| Compound | Space group | System | Functional | Remark | Highest phonon wavenumber at q = 0 (without LO–TO splitting) [1/cm] | experiment |
|---|---|---|---|---|---|---|
| monoclinic GeSi5 | P2/m | under an applied pressure of 3 GPa | Tersoff (force field) | without LO-TO splitting | 552 | - |
| trigonal Ta2AgCu3 | P3m1 | - | EAM (force field) | without LO-TO splitting | 232 | - |
| OsIrGe | P4/nmm | - | SevenNet-l3i5 (machine-learned potential) | without LO-TO splitting | 296 | - |
| rhombohedral BaGeF6 | R-3m | +2.4% isotropic strain within the (0001) plane | MACE-MPA-0 (machine-learned potential) | without LO-TO splitting | 571 | - |
| orthorhombic TiNbN2 | Pmm2 | - | DFT-PBEsol | without LO-TO splitting | 581 | - |
| cubic Au3Zn | Pm-3m | - | DFT-PBEsol | without LO-TO splitting | 153 | - |
| rhombohedral ScAlN2 | R-3m | - | DFT-PBEsol | without LO-TO splitting | 681 | - |
| rhombohedral ZnSiN2 | R-3m | -3% isotropic strain within the (0001) plane | DFT-PBE | without LO-TO splitting | 748 | - |
| hcp Ir | P63/mmc | at 5 GPa | MEAM (force field) | without LO-TO splitting | 283 | - |
| TaAs | I41md | -1% biaxial strain in the (001) plane | MACE-MPA-0 (machine-learned potential) | without LO-TO splitting | 266 | TaAs (I41md): highest zone-centre phonon = 261 cm⁻¹ (at room temperature, by polarised Raman scattering, on a single crystal) |
| MgZrBi2 | R-3m | - | MACE-MPA-0 (machine-learned potential) | without LO-TO splitting | 165 | - |
| GaBP2 | Ima2 | - | PET-MAD-S 1.6 (machine-learned potential) | without LO-TO splitting | 709 | - |
| rhombohedral Cd3Zn2S4Se | R3m | - | PET-OMat-S (machine-learned potential) | without LO-TO splitting | 306 | - |
| In2SeS | P63mc | at 1 GPa | PET-OMat-S+D3(BJ) (machine-learned potential) | without LO-TO splitting | 275 | - |
| Ga2TeSe | R3m | - | PET-OMat-S+D3(BJ) (machine-learned potential) | without LO-TO splitting | 285 | - |
| hexagonal GaBNP | P-6m2 | -0.5% isotropic strain within the (0001) plane | DFT (LDA) | without LO-TO splitting | 1006 | - |